Calculated properties

Crystal, Space group, System, Functional, Remark, Result, measured
RbBiO2, No. 166, -, HSE06+D3(BJ)-ATM, -, calculated E_g^dir 2.676 eV, -
Co3In2Te2, No. 166, -, LDA, -, net magnetization 0.2 μB/atom, -
PdAg2ZnAl4, No. 38, -1.6% biaxial strain in the (010) plane, GGA-PBEsol, -, DOS within ~0.2 eV of E_F 0.222 states/eV per atom; mean in-plane normal stress in the tension-positive convention -1.266 GPa, -
NbW2Mo2, No. 69, +1% uniaxial strain along [100], PET-MAD-S 1.6 (machine-learned potential), -, volume 16 Å³/atom, -
Mo6PtAl, No. 200, -1.6% biaxial strain in the (110) plane, GGA-PBEsol, -, ΔE vs. the undeformed cell 11.99 meV/atom; mean in-plane normal stress in the tension-positive convention -7.799 GPa, -
ordered Sn0.25Ge0.75, No. 164, +1.6% biaxial strain in the (0001) plane, GGA-PBEsol, -, ΔE vs. the undeformed cell 5.343 meV/atom; mean in-plane normal stress in the tension-positive convention 2.000 GPa, -
ordered Sn0.5Si0.5C, No. 186, -1% uniaxial strain along [0001], GGA-PBEsol, -, calculated E_g^dir 2.156 eV, -
rock-salt TiN, Fm-3m, +2% biaxial strain in the (001) plane, RPBE, -, calculated band gap 0.0 eV, "unstrained TiN (rock-salt (B1), Fm-3m): band gap = 0 eV (a metal, no gap)"
PbC3, P-4m2, -, BLYP, -, DOS within ~0.2 eV of E_F 0.390 states/eV per atom; Fermi-surface average of v_F 6.233 10⁵ m/s, -
In6WO12, No. 148, -, SCAN, -, volume 12 Å³/atom, volume = 12.19 Å³/atom (diffraction)
neodymium antimonide (NdSb), No. 139, -, r²SCAN, -, net magnetization 0.0 μB/atom, "NdSb (Fm-3m): saturation moment per atom = 1.405 μB (single crystal, in a saturating field, 1.8 K, high-field magnetization)"
ordered Si0.5Ge0.5, No. 156, +1.2% biaxial strain in the (0001) plane, PET-OMAD-S (machine-learned potential), without LO-TO splitting, highest phonon wavenumber at q = 0 (without LO–TO splitting) 463 1/cm, "Si0.5Ge0.5 (diamond-type random alloy, Fd-3m): highest zone-centre phonon = 490 cm⁻¹ (film, 300 K, Raman scattering)"
rubidium magnesium fluoride (RbMgF3), No. 221, -, GGA-PBEsol, -, calculated band gap 7.6 eV, -
ZrSn3S8, No. 166, -, PW91, -, calculated E_g^dir 0.576 eV, -
SrClI, No. 216, -, r²SCAN, -, directionally averaged hole effective mass (harmonic mean) 0.904 m_e, -
WSTe, No. 6, -, rev-vdW-DF2, -, calculated E_g^dir 0.749 eV, -